## AuLiTe₄ (010) (space group P2/c), 13.1 Å thick
PBE+D3(BJ) results
computed lowest direct bandgap: 0.731 eV

## HfSiO₄ (110) (space group F-43m), 8.7 Å thick
HSE06@PBE results
computed lowest direct bandgap: 2.532 eV

## HfSSe (space group P3m1), nanosheet, 2-layer-thick film
MS2 results
computed lowest direct bandgap: 1.737 eV

## SnGeO₄ (100) (space group Pmn2₁), 7.7 Å thick
GGA-PBE results
computed lowest direct bandgap: 0.404 eV

## SnCd2Se2Te (space group P3m1), (11-20) surface, 4.2 Å film
GGA-PBEsol results
computed lowest direct bandgap: 2.008 eV

## In2SeS (space group P63mc)
DFT-LDA results
computed lowest direct bandgap: 0.421 eV

## SnO₂ (space group P3₁21)
PBE0@PBE results
computed lowest direct bandgap: 4.019 eV
observed: SnO2 (P42/mnm): band gap 3.59 eV

## HfZrO₄ (010) (space group Pmmn), 7.2 Å thick
GGA-PBE results
computed lowest direct bandgap: 3.623 eV

## MgScGaO₄ (space group R3m)
DFT-LDA results
computed lowest direct bandgap: 3.285 eV

## SnGeSSe₃ (space group Pm), nanosheet, 2-layer-thick film
HSE results
computed lowest direct bandgap: 1.034 eV

## BiInSe₂Te (space group R3m)
HSE results
computed lowest direct bandgap: 0.868 eV

## Si2N2O (space group Cmc21), (010) surface, 8.3 Å film
PBEsol+D3(BJ) results
computed lowest direct bandgap: 3.074 eV

## beta-InGaO₃ (100), 6.5 Å thick
HSE06@PBE results
remark: doubtful: differences from other cells or methods may come from unequal k-meshes, smearings or other settings
computed lowest direct bandgap: 3.363 eV
observed: bulk InGaO3 (β-Ga2O3 type, C2/m): band gap 3.3 eV (approximate)

## CdHgS2 (space group R3m), (11-20) surface, 8.4 Å film
GGA-PBE results
computed lowest direct bandgap: 1.151 eV

## BiSbTe3 (space group P21/m), sheet, 1 layer
HSE06@PBE results
computed lowest direct bandgap: 1.420 eV

## Ta₂O₅ (010) (space group Pmmn), 19.7 Å thick
HSE06@PBE results
computed lowest direct bandgap: 3.907 eV
observed: bulk Ta2O5 (Amm2): band gap 4.0 eV (powder, diffuse reflectance)